Relaxed structures from a DFT study of interstitial P in ZrSiO4 (I41/amd)

They can include metastable forms and reference structures, such as a clean host or a free molecule. Learned potentials proposed many of the starting structures, and made any amorphous part.

A periodic cell (O64PSi16Zr16, charge +1), relaxed in DD-RSH-CAM with forces of up to 0.29 eV/Å left:
97
Lattice="6.6226 -6.6226 5.988 6.6226 6.6226 5.988 -6.6226 -6.6226 5.988" pbc="T T T"
P 1.239 0.386 1.239
O 1.247 -1.765 2.706
O -1.183 -1.648 2.654
Si 0.014 -1.66 3.745
Zr 3.323 1.692 3.838
O 3.336 -2.86 4.151
O 3.303 -0.431 4.162
O -0.031 -2.857 4.833
O 0.043 -0.43 4.801
Zr 0 -4.938 5.249
Si 3.317 -1.643 5.23
O -2.199 -4.933 5.598
O 4.415 -4.884 5.573
O 2.048 -4.966 5.668
O 2.146 1.648 5.708
O 4.553 1.662 5.666
O -4.705 -5.237 6.033
O 2.113 -1.669 6.309
O 4.529 -1.645 6.306
Si 3.268 -4.958 6.723
Zr 0.011 -1.631 6.728
Zr 6.634 -1.612 6.746
Si 3.358 1.651 6.748
Zr 6.626 4.876 6.676
Si -3.217 -4.945 6.803
O 6.182 -6 6.974
O 6.642 2.84 7.125
O -0.042 -6.144 7.154
O -0.032 -3.742 7.156
O 6.617 -3.646 7.179
O 6.648 0.453 7.153
O -3.278 -6.214 7.801
O 3.32 -6.168 7.791
O -3.277 -3.754 7.841
O 3.316 -3.761 7.795
O 3.357 0.447 7.826
O 3.355 2.856 7.823
Zr -3.27 -8.387 8.232
Zr 3.331 -8.266 8.225
Si -0.005 -4.943 8.239
Zr 3.327 -1.679 8.222
Si 6.638 1.658 8.219
Si 6.705 -4.782 8.326
O 1.227 -8.248 8.647
O 1.23 -1.662 8.641
O -1.193 -1.619 8.644
O -1.195 -8.271 8.654
O 5.426 -1.595 8.658
O 7.848 -1.621 8.684
O -1.207 -4.956 9.32
O 1.223 -4.956 9.291
O 5.458 -4.95 9.338
O 5.422 1.669 9.285
O 7.828 1.681 9.304
O 7.829 -4.606 9.532
Zr 3.366 1.628 9.638
Si 0.02 -8.246 9.717
Zr 3.349 -4.982 9.716
Si 0.021 -1.632 9.712
Si 6.625 -1.604 9.747
Zr 9.88 1.649 9.701
O 3.337 -7.102 10.133
O 3.41 -2.885 10.09
O 3.269 -9.542 10.178
O 9.977 -2.842 10.162
O 3.285 -0.456 10.186
O 9.946 -0.424 10.158
O 0.002 -9.463 10.785
O 0.019 -7.049 10.797
O -0.002 -2.862 10.773
O 0.039 -0.429 10.792
O 6.628 -0.38 10.804
O 6.57 -2.78 10.86
Zr -0.207 -11.493 11.127
Si 3.315 -8.302 11.224
Zr 0.04 -4.97 11.201
Si 3.363 -1.72 11.211
Si 9.944 -1.636 11.232
Zr 6.644 -4.913 11.267
O 2.128 -4.984 11.624
O 4.538 -4.979 11.648
O 2.11 -8.289 12.307
O 4.524 -8.281 12.299
O 2.184 -1.951 12.274
O 11.14 -1.668 12.309
O 4.554 -1.644 12.307
O 8.734 -1.637 12.302
Si 3.326 -4.996 12.707
Zr 6.635 -1.623 12.721
O 6.67 -6.164 13.162
O 6.663 -3.739 13.162
O 3.297 -6.195 13.789
O 3.35 -3.811 13.814
Zr 3.325 -8.257 14.228
Si 6.668 -4.955 14.223
O 5.412 -4.953 15.261
O 7.845 -4.939 15.348

A periodic cell (O64PSi16Zr16, net moment 1 μB), relaxed in DD-RSH-CAM with forces of up to 0.15 eV/Å left:
97
Lattice="6.6226 -6.6226 5.988 6.6226 6.6226 5.988 -6.6226 -6.6226 5.988" pbc="T T T"
P 1.153 0.317 1.283
O 1.264 -1.833 2.735
O -1.174 -1.692 2.665
Si 0.023 -1.683 3.755
Zr 3.302 1.7 3.808
O 3.298 -0.423 4.127
O 3.353 -2.85 4.159
O 0.036 -0.435 4.787
O -0.012 -2.862 4.859
Zr 0.029 -4.954 5.248
Si 3.322 -1.625 5.221
O 4.477 -4.89 5.593
O -4.421 -4.753 5.575
O 2.099 -4.959 5.664
O -2.035 -4.941 5.662
O 2.129 1.65 5.704
O 4.531 1.657 5.668
O 2.117 -1.64 6.303
O 4.529 -1.61 6.3
Si -3.252 -4.874 6.695
Si 3.317 -4.948 6.727
Zr 0.014 -1.646 6.731
Zr 6.63 -1.636 6.735
Zr 6.588 4.862 6.697
Si 3.338 1.655 6.764
O 6.024 -6.102 7.146
O 6.629 2.818 7.132
O 0.011 -6.162 7.166
O 0.011 -3.742 7.18
O 6.571 -3.689 7.157
O 6.644 0.432 7.162
O -3.4 -6.193 7.678
O 3.308 -6.156 7.804
O -3.261 -3.755 7.843
O 3.328 -3.743 7.795
O 3.34 0.448 7.838
O 3.329 2.867 7.829
Zr -3.275 -8.383 8.217
Zr 3.336 -8.263 8.238
Si 0 -4.956 8.242
Zr 3.328 -1.65 8.233
Si 6.638 1.638 8.235
Si 6.641 -4.832 8.304
O -1.202 -1.638 8.644
O -1.197 -8.266 8.653
O 1.228 -8.267 8.658
O 1.223 -1.651 8.654
O 7.844 -1.654 8.671
O 5.425 -1.616 8.659
O -1.224 -4.988 9.303
O 1.208 -4.955 9.318
O 5.434 1.66 9.305
O 7.849 1.667 9.303
O 5.427 -4.892 9.373
O 7.804 -4.666 9.491
Si 0.016 -8.265 9.721
Zr 3.33 -4.959 9.722
Si 0.005 -1.645 9.719
Si 6.628 -1.625 9.742
Zr 3.338 1.675 9.725
Zr 9.932 1.654 9.736
O 3.36 -9.451 10.123
O 3.332 -7.05 10.15
O 3.386 -2.871 10.101
O 9.952 -2.851 10.164
O 3.289 -0.45 10.204
O 9.944 -0.439 10.161
O -0.003 -9.475 10.789
O 0.016 -7.062 10.8
O -0.022 -2.877 10.773
O -0.008 -0.447 10.801
O 6.647 -0.405 10.8
O 6.585 -2.796 10.859
Zr -0.056 -11.54 11.189
Si 3.329 -8.263 11.221
Zr 0.018 -4.981 11.216
Si 3.348 -1.709 11.225
Si 9.926 -1.646 11.236
Zr 6.625 -4.92 11.256
O 2.111 -4.973 11.649
O 4.521 -4.972 11.66
O 2.116 -8.282 12.294
O 4.53 -8.267 12.303
O 2.177 -1.955 12.292
O 4.553 -1.652 12.308
O 11.118 -1.697 12.314
O 8.72 -1.64 12.305
Si 3.316 -4.993 12.723
Zr 6.636 -1.629 12.726
O 6.636 -6.173 13.146
O 6.634 -3.749 13.158
O 3.304 -6.198 13.798
O 3.368 -3.81 13.831
Zr 3.32 -8.266 14.224
Si 6.641 -4.968 14.22
O 5.426 -4.973 15.292
O 7.839 -4.967 15.299

A periodic cell (O64PSi16Zr16, charge -1), relaxed in DD-RSH-CAM with forces of up to 0.14 eV/Å left:
97
Lattice="6.6226 -6.6226 5.988 6.6226 6.6226 5.988 -6.6226 -6.6226 5.988" pbc="T T T"
P 1.121 0.317 1.236
O -1.165 -1.68 2.657
O 1.274 -1.974 2.76
Si 0.034 -1.719 3.747
Zr 3.275 1.689 3.799
O 3.274 -0.438 4.115
O 3.36 -2.859 4.154
O 0.062 -0.47 4.781
O -0.05 -2.888 4.867
Zr 0.027 -4.984 5.241
Si 3.316 -1.639 5.215
O -4.364 -4.609 5.509
O 4.447 -4.86 5.574
O -2.021 -4.983 5.678
O 2.081 -4.972 5.671
O 2.122 1.632 5.708
O 4.521 1.633 5.656
O 2.112 -1.668 6.297
O 4.519 -1.615 6.298
Si 3.313 -4.956 6.72
Si -3.272 -4.86 6.669
Zr 0.006 -1.676 6.723
Zr 6.622 -1.682 6.727
Zr 6.571 4.873 6.707
Si 3.336 1.636 6.76
O 5.911 -6.094 7.06
O 6.611 2.793 7.125
O 0.01 -6.2 7.169
O 0.007 -3.774 7.18
O 6.556 -3.7 7.212
O 6.644 0.405 7.158
O -3.483 -6.186 7.64
O 3.277 -6.168 7.798
O -3.26 -3.762 7.842
O 3.325 -3.758 7.803
O 3.344 0.425 7.823
O 3.333 2.852 7.819
Zr -3.32 -8.398 8.215
Zr 3.33 -8.267 8.229
Si -0.011 -4.99 8.239
Zr 3.32 -1.661 8.232
Si 6.642 1.616 8.23
Si 6.639 -4.914 8.306
O -1.214 -1.685 8.627
O 1.212 -1.69 8.647
O -1.21 -8.3 8.656
O 1.217 -8.308 8.663
O 7.837 -1.674 8.677
O 5.41 -1.631 8.664
O -1.243 -5.026 9.287
O 1.196 -4.982 9.317
O 5.435 1.636 9.301
O 7.852 1.636 9.299
O 5.424 -4.963 9.383
O 7.802 -4.668 9.504
Si 0.002 -8.314 9.732
Zr 3.324 -4.97 9.717
Si -0.011 -1.698 9.709
Si 6.616 -1.653 9.742
Zr 9.961 1.648 9.739
Zr 3.329 1.684 9.716
O 3.405 -9.428 10.084
O 3.311 -7.047 10.149
O 3.379 -2.88 10.107
O 9.942 -2.869 10.165
O 3.27 -0.457 10.203
O 9.935 -0.458 10.16
O -0.008 -9.502 10.819
O 0.005 -7.089 10.792
O -0.036 -2.929 10.759
O -0.042 -0.509 10.781
O 6.637 -0.435 10.801
O 6.558 -2.823 10.862
Si 3.326 -8.268 11.21
Zr 0.006 -5.007 11.218
Si 3.33 -1.712 11.225
Si 9.909 -1.664 11.235
Zr -0.002 -11.634 11.313
Zr 6.623 -4.951 11.256
O 2.105 -4.982 11.647
O 4.515 -4.989 11.658
O 2.115 -8.298 12.286
O 4.524 -8.272 12.294
O 2.155 -1.963 12.286
O 4.531 -1.656 12.313
O 8.699 -1.661 12.3
O 11.093 -1.725 12.318
Si 3.311 -5.008 12.721
Zr 6.616 -1.665 12.736
O 6.632 -6.207 13.136
O 6.627 -3.786 13.163
O 3.294 -6.219 13.785
O 3.367 -3.822 13.823
Zr 3.309 -8.278 14.22
Si 6.637 -5.01 14.232
O 5.412 -5.029 15.274
O 7.862 -5.02 15.272

A periodic cell (O64PSi16Zr16, charge -2, net moment 1 μB), relaxed in DD-RSH-CAM with forces of up to 0.38 eV/Å left:
97
Lattice="6.6226 -6.6226 5.988 6.6226 6.6226 5.988 -6.6226 -6.6226 5.988" pbc="T T T"
P 1.658 0.181 1.504
O -1.19 -1.628 2.666
O 1.192 -2.1 2.766
Si 0 -1.743 3.76
Zr 3.351 1.679 3.778
O 3.338 -2.861 4.182
O 3.262 -0.438 4.2
O 0.071 -0.489 4.792
O -0.122 -2.894 4.896
Zr -0.063 -4.976 5.277
Si 3.305 -1.657 5.252
O -4.495 -4.628 5.468
O 4.439 -4.882 5.577
O -2.171 -5.013 5.664
O 2.044 -4.962 5.682
O 2.104 1.645 5.724
O 4.521 1.632 5.679
O 2.098 -1.692 6.329
O 4.518 -1.639 6.326
Si -3.435 -4.99 6.736
Si 3.291 -4.955 6.712
Zr -0.01 -1.659 6.74
Zr 6.627 -1.676 6.744
Zr 6.65 4.944 6.733
Si 3.322 1.64 6.765
O 6.144 -6.038 7.01
O 6.567 2.805 7.135
O 0 -6.169 7.198
O -0.031 -3.759 7.187
O 6.681 -3.727 7.181
O 6.634 0.415 7.181
O 3.307 -6.17 7.784
O 3.337 -3.759 7.794
O -3.374 -3.727 7.8
O 3.323 0.428 7.833
O 3.33 2.862 7.822
O -2.832 -6.037 7.974
Zr -3.339 -8.305 8.249
Zr 3.338 -8.269 8.222
Si 6.741 -4.989 8.246
Zr 3.316 -1.662 8.242
Si 6.61 1.634 8.246
Si 0.016 -4.954 8.27
O -1.189 -8.279 8.655
O 1.227 -8.281 8.671
O 1.209 -1.693 8.653
O -1.211 -1.639 8.657
O 5.419 -1.629 8.66
O 7.833 -1.645 8.692
O 1.263 -4.961 9.299
O 5.477 -5.013 9.318
O 5.406 1.644 9.325
O 7.813 1.636 9.323
O -1.132 -4.879 9.405
O 7.8 -4.627 9.514
Si 0.006 -8.266 9.732
Zr 3.372 -4.976 9.703
Si 0.002 -1.656 9.73
Zr 9.904 1.668 9.724
Si 6.61 -1.639 9.752
Zr 3.287 1.685 9.753
O 3.394 -9.425 10.101
O 3.429 -2.893 10.086
O 3.32 -7.045 10.15
O 9.968 -2.848 10.164
O 3.236 -0.488 10.189
O 9.92 -0.436 10.165
O -0.038 -9.47 10.806
O 0.009 -7.058 10.805
O -0.032 -2.86 10.801
O 0.046 -0.437 10.782
O 6.61 -0.421 10.819
O 6.535 -2.803 10.869
Zr -0.045 -11.564 11.204
Si 3.319 -8.261 11.218
Zr 0.026 -4.953 11.246
Zr 6.639 -4.938 11.217
Si 3.307 -1.742 11.221
Si 9.924 -1.644 11.238
O 2.116 -4.987 11.646
O 4.523 -4.979 11.644
O 2.114 -2.102 12.214
O 2.096 -8.267 12.278
O 4.511 -8.254 12.31
O 8.703 -1.659 12.298
O 11.12 -1.656 12.314
O 4.497 -1.627 12.315
Si 3.319 -4.989 12.723
Zr 6.591 -1.647 12.747
O 6.607 -6.194 13.138
O 6.6 -3.76 13.147
O 3.294 -6.207 13.789
O 3.361 -3.819 13.835
Zr 3.303 -8.297 14.227
Si 6.606 -4.981 14.204
O 7.825 -4.976 15.245
O 5.409 -4.99 15.291

A periodic cell (O64PSi16Zr16, charge -3), relaxed in DD-RSH-CAM with forces of up to 0.27 eV/Å left:
97
Lattice="6.6226 -6.6226 5.988 6.6226 6.6226 5.988 -6.6226 -6.6226 5.988" pbc="T T T"
P 1.717 0.338 1.976
O 1.197 -2.088 2.749
O -1.186 -1.602 2.675
Zr 3.263 1.605 3.656
Si 0.016 -1.715 3.759
O 3.339 -2.859 4.158
O 3.442 -0.459 4.231
O 0.084 -0.469 4.798
O -0.106 -2.872 4.886
Zr -0.073 -4.964 5.26
Si 3.351 -1.681 5.255
O -4.501 -4.872 5.533
O 4.392 -4.836 5.55
O -2.159 -4.978 5.611
O 2.025 -4.95 5.664
O 2.088 1.601 5.694
O 4.534 1.627 5.714
O 2.12 -1.689 6.31
O 4.538 -1.698 6.354
Si 3.264 -4.961 6.702
Zr 0.001 -1.651 6.736
Si 3.306 1.627 6.743
Si -3.369 -5.097 6.785
Zr 6.639 -1.677 6.753
Zr 6.685 5.061 6.77
O 6.023 -6.039 6.929
O 6.569 2.854 7.133
O 0.067 -6.168 7.179
O -0.055 -3.757 7.183
O 6.625 -3.746 7.158
O 6.629 0.432 7.181
O 3.268 -6.188 7.763
O -2.514 -6.139 7.804
O -3.295 -3.758 7.776
O 3.302 -3.773 7.797
O 3.306 0.415 7.824
O 3.294 2.851 7.81
Zr 3.338 -8.288 8.205
Zr -3.299 -8.217 8.246
Si 6.621 -5.022 8.223
Zr 3.324 -1.674 8.238
Si 6.601 1.668 8.227
Si -0.024 -4.963 8.263
O 1.218 -1.691 8.646
O -1.155 -8.316 8.653
O 1.247 -8.278 8.673
O -1.197 -1.632 8.666
O 5.421 -1.645 8.666
O 7.832 -1.639 8.688
O 1.227 -4.962 9.298
O 5.378 -5.045 9.309
O 5.394 1.666 9.3
O 7.801 1.657 9.31
O -1.156 -4.865 9.412
O 7.654 -4.444 9.521
Si 0.03 -8.27 9.739
Zr 3.316 -4.995 9.713
Si 0.019 -1.656 9.736
Zr 9.887 1.679 9.706
Si 6.614 -1.632 9.755
Zr 3.281 1.657 9.76
O 3.356 -9.46 10.121
O 3.38 -2.907 10.101
O 9.954 -2.858 10.136
O 3.307 -7.071 10.153
O 3.287 -0.504 10.166
O 9.937 -0.442 10.17
O 0.003 -9.473 10.813
O 0.017 -7.065 10.814
O -0.001 -2.838 10.82
O 0.08 -0.431 10.783
O 6.617 -0.4 10.803
O 6.497 -2.759 10.904
Zr -0.08 -11.573 11.222
Si 3.321 -8.283 11.225
Zr -0.029 -4.929 11.245
Zr 6.62 -4.901 11.205
Si 3.322 -1.738 11.217
Si 9.943 -1.67 11.225
O 2.096 -4.978 11.649
O 4.505 -4.983 11.65
O 2.103 -1.921 12.229
O 2.108 -8.297 12.295
O 4.522 -8.253 12.306
O 4.515 -1.685 12.301
O 8.718 -1.679 12.288
O 11.14 -1.686 12.309
Si 3.301 -4.984 12.727
Zr 6.601 -1.633 12.749
O 6.616 -3.762 13.147
O 6.607 -6.202 13.156
O 3.284 -6.208 13.79
O 3.332 -3.797 13.818
Zr 3.316 -8.325 14.239
Si 6.61 -4.98 14.209
O 5.401 -4.986 15.284
O 7.824 -4.969 15.255

A periodic cell (O64PSi16Zr16, charge -4, net moment 1 μB), relaxed in DD-RSH-CAM with forces of up to 0.27 eV/Å left:
97
Lattice="6.6226 -6.6226 5.988 6.6226 6.6226 5.988 -6.6226 -6.6226 5.988" pbc="T T T"
P 1.657 0.331 1.498
O -1.207 -1.627 2.686
O 1.206 -1.99 2.752
Zr 3.297 1.628 3.632
Si 0.003 -1.712 3.754
O 3.328 -2.836 4.157
O 3.316 -0.433 4.204
O 0.056 -0.475 4.803
O -0.085 -2.877 4.877
Zr -0.019 -4.97 5.248
Si 3.32 -1.658 5.241
O 4.42 -4.809 5.535
O -4.397 -4.641 5.459
O -2.084 -4.999 5.607
O 2.058 -4.944 5.674
O 2.081 1.633 5.728
O 4.536 1.621 5.7
O 2.107 -1.68 6.318
O 4.524 -1.649 6.325
Si -3.305 -5.07 6.738
Si 3.314 -4.956 6.702
Zr -0.006 -1.653 6.732
Zr 6.632 -1.685 6.733
Si 3.317 1.639 6.74
Zr 6.65 5.119 6.75
O 5.799 -6.03 7.061
O 6.595 2.848 7.133
O 0.081 -6.17 7.188
O -0.031 -3.757 7.176
O 6.631 -3.747 7.202
O 6.65 0.422 7.18
O 3.231 -6.17 7.78
O 3.342 -3.757 7.792
O -3.319 -3.747 7.766
O 3.325 0.421 7.812
O 3.321 2.865 7.804
O -2.486 -6.028 7.907
Zr 3.339 -8.26 8.202
Zr -3.339 -8.128 8.217
Si 6.616 -5.07 8.23
Zr 3.318 -1.656 8.235
Si 6.628 1.664 8.221
Si -0.002 -4.956 8.265
O 1.204 -1.681 8.65
O -1.212 -1.649 8.643
O -1.167 -8.291 8.655
O 1.241 -8.29 8.676
O 7.827 -1.654 8.676
O 5.414 -1.63 8.661
O 1.254 -4.944 9.294
O 5.421 1.662 9.292
O 7.825 1.662 9.31
O 5.396 -4.999 9.361
O -1.108 -4.809 9.433
O 7.709 -4.639 9.51
Si 0.02 -8.274 9.743
Zr 3.332 -4.969 9.719
Si -0.008 -1.658 9.727
Si 6.612 -1.639 9.744
Zr 3.301 1.701 9.739
Zr 9.94 1.712 9.705
O 3.402 -9.41 10.085
O 3.396 -2.876 10.091
O 9.932 -2.84 10.124
O 3.305 -7.036 10.16
O 3.256 -0.475 10.165
O 9.92 -0.43 10.154
O 0.002 -9.462 10.831
O 0.014 -7.052 10.802
O -0.016 -2.836 10.811
O -0.002 -0.432 10.763
O 6.629 -0.413 10.796
O 6.532 -2.788 10.871
Si 3.323 -8.261 11.213
Zr 6.631 -4.922 11.218
Si 3.308 -1.712 11.215
Si 9.915 -1.652 11.212
Zr 0.015 -11.617 11.336
Zr -0.007 -4.91 11.25
O 2.109 -4.961 11.646
O 4.513 -4.961 11.664
O 2.104 -1.989 12.216
O 2.107 -8.277 12.28
O 4.521 -8.253 12.296
O 8.694 -1.668 12.28
O 11.102 -1.668 12.3
O 4.519 -1.625 12.283
Si 3.306 -4.958 12.735
Zr 6.596 -1.638 12.753
O 6.61 -6.201 13.145
O 6.614 -3.757 13.152
O 3.283 -6.2 13.776
O 3.339 -3.774 13.823
Zr 3.302 -8.306 14.223
Si 6.617 -4.983 14.216
O 7.853 -4.988 15.228
O 5.398 -5 15.256

A periodic cell (O64PSi16Zr16, charge -5), relaxed in DD-RSH-CAM with forces of up to 0.13 eV/Å left:
97
Lattice="6.6226 -6.6226 5.988 6.6226 6.6226 5.988 -6.6226 -6.6226 5.988" pbc="T T T"
P 1.658 0.395 1.498
O -1.217 -1.628 2.711
O 1.233 -1.956 2.771
Zr 3.275 1.599 3.601
Si 0.014 -1.696 3.755
O 3.329 -2.863 4.191
O 3.349 -0.432 4.23
O 0.055 -0.469 4.816
O -0.069 -2.872 4.874
Zr -0.006 -4.971 5.242
Si 3.328 -1.672 5.244
O -4.39 -4.656 5.444
O 4.416 -4.813 5.529
O -2.066 -5 5.602
O 2.052 -4.95 5.684
O 2.072 1.629 5.747
O 4.547 1.62 5.72
O 2.111 -1.677 6.322
O 4.527 -1.66 6.338
Si -3.282 -5.089 6.73
Si 3.317 -4.961 6.7
Zr -0.005 -1.657 6.731
Zr 6.632 -1.695 6.734
Si 3.319 1.636 6.74
Zr 6.671 5.232 6.79
O 5.757 -6.01 7.044
O 6.613 2.839 7.134
O 0.085 -6.174 7.188
O -0.032 -3.761 7.176
O 6.619 -3.745 7.22
O 6.655 0.407 7.191
O -3.305 -3.745 7.747
O 3.227 -6.174 7.779
O 3.343 -3.761 7.792
O 3.329 0.418 7.812
O 3.322 2.862 7.806
O -2.445 -6.009 7.924
Zr 3.344 -8.26 8.199
Zr -3.36 -8.017 8.18
Si 6.593 -5.089 8.237
Zr 3.317 -1.659 8.236
Si 6.633 1.66 8.217
Si -0.005 -4.961 8.268
O -1.214 -1.661 8.629
O 1.2 -1.677 8.645
O -1.163 -8.287 8.651
O 1.244 -8.298 8.678
O 7.826 -1.663 8.676
O 5.41 -1.634 8.67
O 1.26 -4.951 9.284
O 5.423 1.661 9.288
O 7.823 1.656 9.316
O 5.378 -5 9.366
O -1.104 -4.815 9.439
O 7.702 -4.656 9.523
Si 0.019 -8.276 9.745
Zr 3.321 -4.97 9.725
Si -0.017 -1.672 9.724
Si 6.613 -1.643 9.745
Zr 3.302 1.7 9.731
Zr 9.947 1.725 9.7
O 3.396 -9.415 10.086
O 3.38 -2.871 10.095
O 9.927 -2.843 10.121
O 3.299 -7.038 10.164
O 3.257 -0.469 10.152
O 9.92 -0.434 10.152
O -0.037 -0.432 10.738
O 0.007 -9.465 10.835
O 0.015 -7.056 10.804
O -0.016 -2.864 10.775
O 6.634 -0.415 10.791
O 6.537 -2.793 10.87
Si 3.322 -8.265 11.211
Zr 6.63 -4.924 11.225
Si 3.297 -1.696 11.214
Si 9.915 -1.654 11.211
Zr -0.014 -4.895 11.257
Zr 0.038 -11.646 11.368
O 2.111 -4.967 11.639
O 4.51 -4.962 11.668
O 2.078 -1.955 12.198
O 2.109 -8.285 12.28
O 4.524 -8.256 12.286
O 8.691 -1.676 12.277
O 11.098 -1.664 12.305
O 4.528 -1.627 12.258
Si 3.301 -4.962 12.739
Zr 6.592 -1.638 12.754
O 6.605 -6.204 13.145
O 6.612 -3.76 13.151
O 3.278 -6.215 13.766
O 3.321 -3.782 13.822
Zr 3.303 -8.316 14.224
Si 6.614 -4.986 14.216
O 5.387 -5 15.236
O 7.861 -4.992 15.209

A periodic cell (O64PSi16Zr16, charge +3), relaxed in r2SCAN with forces of up to 0.39 eV/Å left:
97
Lattice="6.6226 -6.6226 5.988 6.6226 6.6226 5.988 -6.6226 -6.6226 5.988" pbc="T T T"
O -1.278 -1.686 2.669
O 1.135 -1.67 2.686
Si -0.084 -1.679 3.74
Zr 3.379 1.701 3.747
O 3.227 -2.851 4.159
O 3.274 -0.419 4.189
O -0.05 -2.882 4.819
O -0.048 -0.492 4.824
Zr 0.042 -4.859 5.16
Si 3.283 -1.655 5.262
O 4.553 -4.945 5.636
O 2.184 1.619 5.62
O -2.023 -5.011 5.687
O 2.126 -4.952 5.651
O -4.482 -4.928 5.704
O 4.587 1.697 5.65
O 2.061 -1.661 6.331
O 4.507 -1.67 6.325
Si 3.349 -4.944 6.734
Zr 6.595 -1.684 6.732
Si 3.375 1.687 6.737
Zr 6.518 4.932 6.717
Si -3.256 -4.929 6.753
Zr -0.034 -1.732 6.784
O 0.272 -6.219 7.082
O 0.02 -3.83 7.136
O 6.621 -6.21 7.161
O 6.61 -3.763 7.192
O 6.687 0.405 7.151
O 6.644 2.849 7.161
O 3.33 -6.163 7.815
O -3.246 -3.717 7.835
O 3.348 -3.736 7.824
O 3.358 0.462 7.794
O 3.304 2.906 7.813
O -3.32 -6.133 7.852
Si 0.078 -4.996 8.241
Si 6.629 -4.999 8.24
Zr 3.275 -1.626 8.238
Si 6.67 1.624 8.216
Zr 3.269 -8.255 8.321
Zr -3.505 -8.12 8.309
O -1.308 -8.48 8.685
O 1.256 -8.206 8.743
O -1.262 -1.719 8.665
O 1.183 -1.733 8.682
O 7.813 -1.748 8.722
O 5.364 -1.604 8.725
O -1.176 -5.091 9.238
O 1.268 -4.994 9.311
O 5.434 -5.036 9.346
O 7.874 -5.007 9.302
O 5.464 1.591 9.316
O 7.892 1.69 9.294
Si -0.021 -8.325 9.714
Zr 3.35 -4.932 9.696
Si -0.05 -1.706 9.744
Zr 3.349 1.674 9.743
Si 6.579 -1.786 9.759
Zr 9.993 1.694 9.753
O 3.168 -0.399 10.098
O 9.955 -0.391 10.131
O 3.319 -9.476 10.193
O 3.376 -7.006 10.209
O 3.284 -2.855 10.211
O 9.848 -2.846 10.206
O 0.019 -9.536 10.811
O -0.097 -7.099 10.79
O -0.064 -2.928 10.808
O -0.098 -0.468 10.799
O 6.433 -2.989 10.85
O 6.798 -0.516 10.891
Zr 6.802 -5.139 11.181
Zr 0.033 -5.02 11.231
Si 3.106 -1.57 11.193
Si 9.942 -1.587 11.196
Zr 0.049 -11.611 11.261
Si 3.297 -8.246 11.259
O 2.166 -4.971 11.623
O 4.693 -4.775 11.851
O 4.513 -8.263 12.333
O 2.072 -8.241 12.326
O 11.051 -1.657 12.342
O 1.946 -1.62 12.311
O 4.332 -1.386 12.255
O 8.655 -1.384 12.275
P 7.116 -1.034 12.438
Si 3.31 -4.964 12.735
Zr 5.408 -2.931 12.863
O 6.682 -6.333 13.159
O 7.04 -3.975 13.197
O 3.445 -3.616 13.693
O 3.294 -6.128 13.828
Zr 3.279 -8.262 14.221
Si 6.777 -5.182 14.274
O 5.452 -4.925 15.183
O 7.903 -5.137 15.404

A periodic cell (O64PSi16Zr16, charge +4, atomic moments summing to 0.7 μB), relaxed in r2SCAN:
97
Lattice="6.6226 -6.6226 5.988 6.6226 6.6226 5.988 -6.6226 -6.6226 5.988" pbc="T T T"
O 1.224 -1.693 2.631
O -1.204 -1.733 2.664
Si 0.016 -1.665 3.722
Zr 3.325 1.607 3.765
O 3.264 -2.925 4.121
O 3.291 -0.472 4.142
O -0.031 -2.877 4.816
O 0.006 -0.457 4.808
Si 3.279 -1.709 5.177
Zr 0.04 -4.868 5.302
O 2.085 -5.098 5.666
O -4.527 -4.989 5.7
O 4.527 -5.029 5.658
O -2.079 -4.907 5.685
O 4.595 1.635 5.671
O 2.139 1.501 5.774
O 4.493 -1.781 6.236
O 2.054 -1.711 6.264
Si 3.315 -5.114 6.72
Zr -0.038 -1.654 6.729
Zr 6.661 4.971 6.709
Si -3.288 -4.972 6.775
Zr 6.563 -1.797 6.752
Si 3.411 1.597 6.778
O -0.003 -6.22 7.08
O 6.662 2.809 7.085
O 6.631 -6.224 7.198
O 0.063 -3.76 7.171
O 6.599 -3.81 7.181
O 6.375 0.262 7.661
O 3.365 -6.274 7.836
O -3.271 -6.202 7.823
O 3.273 -3.889 7.785
O -3.316 -3.759 7.849
O 3.689 0.351 7.893
O 3.301 2.801 7.87
Zr 3.178 -1.927 8.082
Zr -3.313 -8.296 8.212
Si 0.02 -5.023 8.199
Zr 3.349 -8.302 8.266
Si 6.633 -5.008 8.28
Si 6.701 1.76 8.263
O 5.224 -1.713 8.537
O -1.206 -8.286 8.748
O 7.796 -1.853 8.657
O -1.203 -1.694 8.66
O 1.229 -1.564 8.658
O 1.223 -8.271 8.762
Si 5.155 -0.132 8.968
O -1.196 -5.002 9.276
O 1.235 -5.045 9.277
O 5.367 1.599 9.322
O 5.418 -4.977 9.353
O 7.85 -4.974 9.364
O 7.845 1.792 9.363
Si 0.013 -1.643 9.73
Zr 9.967 1.637 9.716
Si 0.004 -8.273 9.842
Zr 3.338 -5.012 9.762
Zr 3.175 1.812 9.848
O 3.279 -2.866 10.121
P 7.359 -1.657 10.096
O 3.78 -0.387 10.13
O 3.279 -9.462 10.213
O 3.326 -7.06 10.186
O 9.895 -2.922 10.207
O 9.935 -0.484 10.164
O 6.422 -0.382 10.278
O 0.029 -9.543 10.845
O 0.058 -2.88 10.769
O 6.682 -2.801 10.839
O -0.024 -0.448 10.822
O -0.017 -7.072 10.944
Zr 0.021 -4.932 11.114
Si 3.455 -1.67 11.203
Zr -0.032 -11.638 11.27
Si 3.272 -8.236 11.29
Zr 6.646 -5.04 11.254
Si 9.939 -1.692 11.271
O 2.067 -5.043 11.672
O 4.537 -4.972 11.662
O 2.177 -1.543 12.206
O 4.516 -8.285 12.329
O 4.632 -1.721 12.321
O 11.175 -1.715 12.318
O 2.063 -8.262 12.369
O 8.719 -1.659 12.382
Si 3.308 -4.992 12.729
Zr 6.632 -1.743 12.963
O 6.581 -6.224 13.148
O 6.664 -3.798 13.18
O 3.286 -6.203 13.824
O 3.307 -3.757 13.773
Zr 3.381 -8.312 14.238
Si 6.615 -5.027 14.238
O 7.849 -5.08 15.301
O 5.413 -4.981 15.314
